First-principles data

orthorhombic Pt4NiCu11 in Fmmm, neutral missing Cu atom (site 4 of 5), 32-atom supercell, elemental reference states | SevenNet-0 (machine-learned potential) | E_form 1.00 eV
tetragonal GaAl3As2Sb2 in P-4m2, neutral Al-on-As antisite, 32-atom supercell, elemental reference states | MACE-MPA-0+D3(BJ) (machine-learned potential) | E_form 2.50 eV
cubic MgCuP in F-43m, (1 1 0) face, film thickness 8.2 Å | DFT (LDA) | valence band maximum below the vacuum level 3.88 eV
orthorhombic MgSnN2 | DFT-PBEsol | volume 13.9 Å³/atom
tetragonal AgCuSb in P4/nmm | vdW-DF3-opt2 (remark: without LO-TO splitting) | highest Γ-point phonon frequency 170 cm⁻¹
orthorhombic K2Ni3Se4 in Fddd, (0 1 0) face, film thickness 7.8 Å | hybrid DFT (HSE06) (remark: doubtful: it includes the strain energy of another functional's geometry) | specific surface energy 0.94 J/m²
orthorhombic Sc4Sb3Se in Cmmm | DFT (LDA) | electronic DOS in a window of about ±0.4 eV centered on the Fermi energy 0.358 states/eV per atom
Ga4Al2P3Sb3 in Cm | hybrid DFT (HSE06) | computed max. energy gap near EF 1.237 eV | computed HOMO-LUMO energy gap ΔEHL 1.237 eV
MgPd2As in Pnma, (001) surface, 11.2 Å film | hybrid DFT (HSE06) | work function 4.55 eV
tetragonal MoMnFeAl in P4mm, Ti incorporated on the Mn sublattice, 1 out of 8 | DFT (r2SCAN) | lattice constant a 2.956 Å | c-axis length 5.785 Å | average of the 14 shortest interatomic distances from the doping site 2.750 Å | relative change in volume per atom 1.652 %
Ga3B4P7 in I-4m2, Al substituting for B (site 1 of 2), 12.5% Al | hybrid DFT (HSE06) | lattice constant a 3.500 Å | c-axis length 35.76 Å | average of the 4 shortest interatomic distances from the doping site 2.300 Å | relative change in volume per atom 4.289 %
orthorhombic LaTaN2O in Pbcm, (0 1 0) face, film thickness 11.2 Å | vdW-DF | valence band maximum below the vacuum level 5.05 eV
monoclinic Au4Sn2Sb in P21/m, Ag incorporated on the Au sublattice (7-fold site), 1 out of 16 | r²SCAN+SOC | electronic DOS in a window of about ±0.4 eV centered on the Fermi energy 0.403 states/eV per atom
monoclinic Rb3As2 in C2/c | DFT (LDA) | electronic DOS in a window of about ±0.4 eV centered on the Fermi energy 0.830 states/eV per atom
trigonal SrCu2Se2 in P-3m1, (11-20) face, film thickness 6.2 Å | hybrid DFT (HSE06) | EA 2.41 eV
perovskite YGaO3 in Pnma | hybrid DFT (HSE06) | ΔEf -2.85 eV per atom
CaMnCl6, two-dimensional crystal | DFT-PBEsol | maximum local spin moment 2.780 μB
Ca2PtZn3Ga4 in P-4m2, neutral Ga-on-Ca antisite, 30-atom cell, from the pure elements | DFT-PBEsol | E_form 2.44 eV
hexagonal Ba2Ga3Ge in P6/mmm | DFT (r2SCAN) | theoretical density 5.452 g/cc | average nearest-neighbour interatomic distance 2.878 Å | lattice constant a 8.741 Å | c-axis length 5.123 Å | average distance from Ga to its 3 nearest neighbors 2.521 Å | average distance from Ge to its 3 nearest neighbors 2.530 Å
CaSiN2 in I-42d, neutral Si vacancy, 64-atom cell | DD-r²SCANH (remark: doubtful) | computed max. energy gap near EF 2.461 eV; vs experimental value: undoped CaSiN2 (orthorhombic, Pbca): optical gap = 4.16 eV (approximate value, diffuse reflection spectrum)
monoclinic V5Se2S2 in C2/m, neutral vanadium-on-Se antisite, 27-atom supercell | MS-PBEl | electronic DOS in a window of about ±0.4 eV centered on the Fermi energy 0.651 states/eV per atom
Zr2Hf2S6TeSe in Cm | r²SCAN+D3(BJ) | electronic DOS in a window of about ±0.4 eV centered on the Fermi energy 0.144 states/eV per atom | mixing energy relative to ZrHfS3Se and ZrHfS3Te in the Cm structure -0.472 meV atom⁻¹
GaTe in R-3m, sheet, 2 layers | HISS | computed bandgap 1.77 eV; vs experimental value: GaTe (C2/m): band gap = 1.67 eV (nanostructure, 4 layers, room-temperature photoluminescence peak)
cubic CaMgAl4 in F-43m, neutral Al-on-Mg antisite, 48-atom supercell, elemental reference states | DFT (LDA) (remark: doubtful: it includes the strain energy of another functional's geometry) | E_form 0.62 eV
rhombohedral KYIn2Cl6 in R3, neutral missing In atom (site 2 of 2), 30-atom supercell | DFT (LDA) | total magnetization of the cell 1 μB | maximum local spin moment 0.359 μB
monoclinic Nb2NiGe2 in C2/m, (1 0 0) face, film thickness 4.3 Å | hybrid DFT (HSE06) (remark: doubtful) | electronic DOS in a window of about ±0.2 eV centered on the Fermi energy 0.440 states/eV per atom
hexagonal Ti2PtCuAl2 in P-6m2, Mn incorporated on the Ti sublattice, 1 out of 16 | HSEsol | maximum local spin moment 4.246 μB
monoclinic V7W2Mo2 in C2/m, (1 0 0) face, film thickness 5.4 Å | r²SCAN+SOC | electronic DOS in a window of about ±0.2 eV centered on the Fermi energy 1.253 states/eV per atom
YbCdGe in P31m, Hg substituting for Cd, 1 in 9 | hybrid DFT (HSE06) (remark: doubtful) | electronic DOS in a window of about ±0.4 eV centered on the Fermi energy 0.114 states/eV per atom
monoclinic Sc5Co in C2/m | PBEsol+DMFT | largest long-lived d-shell local moment in the paramagnetic state 0.213 μB | largest unscreened (instantaneous) d-shell local moment 1.433 μB | mass enhancement m*/m 1.057
monoclinic Hf3ZrS4Se4 in P2/m, neutral missing Se atom (next to 1 Hf and 2 Zr), 24-atom supercell | r²SCAN+D3(BJ) (remark: doubtful: the moment doesn't fit the electron count, so bands are partly filled on this k-mesh) | total magnetization of the cell 1.768 μB | maximum local spin moment 0.264 μB
orthorhombic Pt2PdGe in Fmmm, neutral missing Pd atom, 32-atom supercell, elemental reference states | r²SCAN+SOC | E_form 0.98 eV